Computed values

PET-OMAD-S (machine-learned potential) predicts that rhombohedral Ba₂CuO₂F [R3̄m] (remark: without LO-TO splitting) has a highest zone-center phonon frequency of 642 cm⁻¹. As measured, CO2 (alpha-CO2 (cubic), Pa-3) has a highest zone-centre phonon of 2344 cm⁻¹ (film, 65 K, infrared transmission spectroscopy). rVV10 predicts that tetragonal carbon dioxide (CO₂) [P4₂/mnm] (P = 2 GPa) (remark: without LO-TO splitting) has a highest zone-center phonon frequency of 2279 cm⁻¹. DFT (PBEsol) predicts that orthorhombic PtSbTe [Pmn2₁] (remark: without LO-TO splitting) has a highest zone-center phonon frequency of 189 cm⁻¹. DFT (PBEsol) gives tetragonal HfNiSi [P4/nmm] (remark: without LO-TO splitting) a highest zone-center phonon frequency of 385 cm⁻¹. DFT (PBEsol) predicts that tetragonal Ti₃NbC₂N₂ [P4mm] (remark: without LO-TO splitting) has a highest zone-center phonon frequency of 660 cm⁻¹. DFT (PBEsol) gives rhombohedral ordered Sc₀.₈Ga₀.₂N [R3̄m] (remark: without LO-TO splitting) a highest zone-center phonon frequency of 661 cm⁻¹. In experiments on unstrained PtO2 (α, P-3m1), the highest zone-centre phonon is 560 cm⁻¹ (Eg, highest of Raman-active modes only, Raman scattering). SG4 predicts that beta-platinum dioxide [Pnnm] (uniaxial strain ε = -4.5% along [001]) (remark: without LO-TO splitting) has a highest zone-center phonon frequency of 707 cm⁻¹. r2SCAN meta-GGA gives tetragonal CaOsPtSi₂ [I4̄m2] (remark: without LO-TO splitting) a highest zone-center phonon frequency of 444 cm⁻¹. r²SCAN+D3(BJ)-ATM predicts that rhombohedral NaBiSn₂O₆ [R3] (remark: without LO-TO splitting) has a highest zone-center phonon frequency of 743 cm⁻¹. r2SCAN meta-GGA predicts that tetragonal ordered HgSn₀.₅Ge₀.₅P₂ [I4̄] (remark: without LO-TO splitting) has a highest zone-center phonon frequency of 364 cm⁻¹. DFT (PBEsol) predicts that CsIBr2 [R-3m] (remark: without LO-TO splitting) has a highest zone-center phonon frequency of 170 cm⁻¹. rVV10 predicts that tetragonal silver fluoride (AgF) [I4/mmm] (in the HgF lattice) (remark: without LO-TO splitting) has a highest zone-center phonon frequency of 205 cm⁻¹. HISS gives tetragonal ScPt₂Si₂ [I4/mmm] (in the ScNi₂Si₂ lattice) (remark: without LO-TO splitting) a highest zone-center phonon frequency of 776 cm⁻¹. PET-OMat-S (machine-learned potential) predicts that Ga2Al2N3P [P3m1] (at 5 GPa) (remark: without LO-TO splitting) has a highest zone-center phonon frequency of 711 cm⁻¹. r2SCAN meta-GGA predicts that orthorhombic Co₄HfNbSi₄ [Cmmm] (uniaxial strain ε = +1.6% along [100]) (remark: without LO-TO splitting) has a highest zone-center phonon frequency of 545 cm⁻¹. As measured, BaSi2 (orthorhombic, Pnma) has a highest zone-centre phonon of 486 cm⁻¹ (film, Raman microscopy). SevenNet-0 (machine-learned potential) gives BaSi2 [P6/mmm] (remark: without LO-TO splitting) a highest zone-center phonon frequency of 252 cm⁻¹. DFT (PBEsol) predicts that rhombohedral ordered PbS₀.₂₅Se₀.₇₅ [R3̄m] (remark: without LO-TO splitting) has a highest zone-center phonon frequency of 203 cm⁻¹. PBEsol+D3(BJ) gives Mg3HgS4 [P-43m] (remark: without LO-TO splitting) a highest zone-center phonon frequency of 370 cm⁻¹. DFT (PBEsol) gives orthorhombic TiNiGe [Pnma] (biaxial ε∥ = -0.75%, (001) plane) (remark: without LO-TO splitting) a highest zone-center phonon frequency of 324 cm⁻¹. r2SCAN meta-GGA gives trigonal SnZnS₂ [P3̄m1] (remark: without LO-TO splitting) a highest zone-center phonon frequency of 256 cm⁻¹. r2SCAN meta-GGA predicts that trigonal ordered In₀.₂₅Ga₀.₅Al₀.₂₅P [P3m1] (remark: without LO-TO splitting) has a highest zone-center phonon frequency of 449 cm⁻¹. r²SCAN+D3(BJ) predicts that BeCd3O4 [I-42m] (remark: without LO-TO splitting) has a highest zone-center phonon frequency of 656 cm⁻¹. r2SCAN meta-GGA gives L12 PtNi₃ [Pm3̄m] (biaxially strained by +2% in the (110) plane, cell otherwise fixed) (remark: without LO-TO splitting) a highest zone-center phonon frequency of 251 cm⁻¹. PET-OMat-S (machine-learned potential) predicts that rhombohedral ordered In₀.₆Ga₀.₄P₀.₈Sb₀.₂ [R3m] (remark: without LO-TO splitting) has a highest zone-center phonon frequency of 340 cm⁻¹.